First-principles data

compound & symmetry & case & observed & functional & result \\
\hline
Fe$_{2}$Co$_{2}$Ge (iron cobalt germanide) & R-3m & transition: Curie & - & PBE linear response & paramagnetic Curie temperature θ$_{p}$ from linear-response theory 1535 K; width of the magnon spectrum calculated by linear response 907 meV \\
K2Mn3S4 & P2/c & transition: Néel & - & r2SCAN linear response & paramagnetic Curie temperature θ$_{p}$ from linear-response theory -1872 K \\
Mn$_{2}$SnS$_{4}$ (manganese tin sulfide) & Cmmm & transition: Néel & - & r2SCAN linear response & paramagnetic Curie temperature θ$_{p}$ from linear-response theory -335 K; width of the magnon spectrum calculated by linear response 29 meV; magnon velocity from linear response 12.8 km s⁻¹ \\
TiTc2O6 & P-31m & - & - & r2SCAN linear response & paramagnetic Curie temperature θ$_{p}$ from linear-response theory -2171 K \\
RbNiF$_{4}$ (rubidium nickel fluoride) & Pmma & - & - & r2SCAN linear response & paramagnetic Curie temperature θ$_{p}$ from linear-response theory -131 K \\
Sr$_{2}$ReTcO$_{6}$ (strontium rhenium technetium oxide) & R-3 & transition: Curie & - & r2SCAN linear response & paramagnetic Curie temperature θ$_{p}$ from linear-response theory -1046 K; width of the magnon spectrum calculated by linear response 304 meV \\
Sr2FeO4 & I4/mmm & transition: Curie & - & PBE+U linear response & paramagnetic Curie temperature θ$_{p}$ from linear-response theory 731 K; width of the magnon spectrum calculated by linear response 231 meV \\
CoMnS$_{2}$ (cobalt manganese sulfide) & Pmc2$_{1}$ & transition: Curie & - & r2SCAN linear response & paramagnetic Curie temperature θ$_{p}$ from linear-response theory -937 K \\
RbCuCl$_{2}$F & I4/mcm & transition: Néel & - & r2SCAN linear response & paramagnetic Curie temperature θ$_{p}$ from linear-response theory -286 K; width of the magnon spectrum calculated by linear response 272 meV; magnon velocity from linear response 140.3 km s⁻¹ \\
Li$_{3}$Ni$_{2}$Ga$_{3}$O$_{8}$ (lithium nickel gallium oxide) & R-3m & transition: Curie & - & r2SCAN linear response & paramagnetic Curie temperature θ$_{p}$ from linear-response theory -630 K; width of the magnon spectrum calculated by linear response 184 meV \\
rock salt CoO & - & transition: Néel & Curie-Weiss temperature = -330 K (fcc magnetic ion lattice) & PBE+U linear response & paramagnetic Curie temperature θ$_{p}$ from linear-response theory -201 K; width of the magnon spectrum calculated by linear response 59 meV; magnon velocity from linear response 18.0 km s⁻¹ \\
HgZnCrCl4 & I-4 & transition: Néel & - & r2SCAN linear response & paramagnetic Curie temperature θ$_{p}$ from linear-response theory -267 K \\
Ba$_{3}$FeOsO$_{7}$ (barium iron osmium oxide) & I4mm & transition: Néel & - & r2SCAN linear response & paramagnetic Curie temperature θ$_{p}$ from linear-response theory -671 K; width of the magnon spectrum calculated by linear response 176 meV; magnon velocity from linear response 46.7 km s⁻¹ \\
Cr(SeO$_{3}$)$_{2}$ & P2$_{1}$/c & transition: Curie & - & r2SCAN linear response & paramagnetic Curie temperature θ$_{p}$ from linear-response theory 130 K; width of the magnon spectrum calculated by linear response 64 meV; spin stiffness D from linear-response theory 132 meV Å² \\
Mg$_{3}$Fe$_{9}$Cr$_{4}$O$_{24}$ (magnesium iron chromium oxide) & P1 & transition: Néel & - & r2SCAN linear response & paramagnetic Curie temperature θ$_{p}$ from linear-response theory -1216 K \\
RbFeTe2 & C2/m & - & - & r2SCAN linear response & paramagnetic Curie temperature θ$_{p}$ from linear-response theory -1751 K \\
Ta$_{3}$MnFe$_{2}$ intermetallic & P4/mmm & transition: Curie & - & r2SCAN linear response & paramagnetic Curie temperature θ$_{p}$ from linear-response theory 525 K; width of the magnon spectrum calculated by linear response 464 meV; spin stiffness D from linear-response theory 987 meV Å² \\
MnGa2Se4 & I-4 & - & Curie-Weiss temperature = -23 K (give or take 2, by magnetic susceptibility, on a powder) & r2SCAN linear response & paramagnetic Curie temperature θ$_{p}$ from linear-response theory -40 K \\
SrMnSi (strontium manganese silicide) & P4/nmm & transition: Néel & - & PBE linear response & paramagnetic Curie temperature θ$_{p}$ from linear-response theory -1170 K; width of the magnon spectrum calculated by linear response 97 meV; magnon velocity from linear response 21.4 km s⁻¹ \\
Mn$_{6}$Ru$_{2}$Cu intermetallic & I4/mmm & transition: Néel & - & PBE linear response & paramagnetic Curie temperature θ$_{p}$ from linear-response theory -1846 K; width of the magnon spectrum calculated by linear response 220 meV; magnon velocity from linear response 60.3 km s⁻¹ \\
Fe$_{3}$Co$_{4}$As (iron cobalt arsenide) & Im-3m & transition: Curie & - & PBE linear response & paramagnetic Curie temperature θ$_{p}$ from linear-response theory 1378 K; width of the magnon spectrum calculated by linear response 1050 meV; spin stiffness D from linear-response theory 412 meV Å² \\
KFe$_{2}$OF$_{5}$ & P4/mmm & transition: Néel & - & r2SCAN linear response & paramagnetic Curie temperature θ$_{p}$ from linear-response theory -1075 K; width of the magnon spectrum calculated by linear response 115 meV; magnon velocity from linear response 32.2 km s⁻¹ \\
K3Mn2P2F & P4/nmm & transition: Néel & - & r2SCAN linear response & paramagnetic Curie temperature θ$_{p}$ from linear-response theory -2440 K; width of the magnon spectrum calculated by linear response 149 meV; magnon velocity from linear response 41.6 km s⁻¹ \\
alpha-MnAs & P6$_{3}$/mmc & transition: Curie & Curie-Weiss temperature = 293 K (NiAs type, magnetic susceptibility) & r2SCAN linear response & paramagnetic Curie temperature θ$_{p}$ from linear-response theory 783 K; width of the magnon spectrum calculated by linear response 151 meV \\
K$_{2}$MnCl$_{6}$ (potassium manganese chloride) & Fm-3m & - & Curie-Weiss temperature = -30 K (K2PtCl6 type, powder, fit 63 to 295 K, magnetic susceptibility) & r2SCAN linear response & paramagnetic Curie temperature θ$_{p}$ from linear-response theory -23 K \\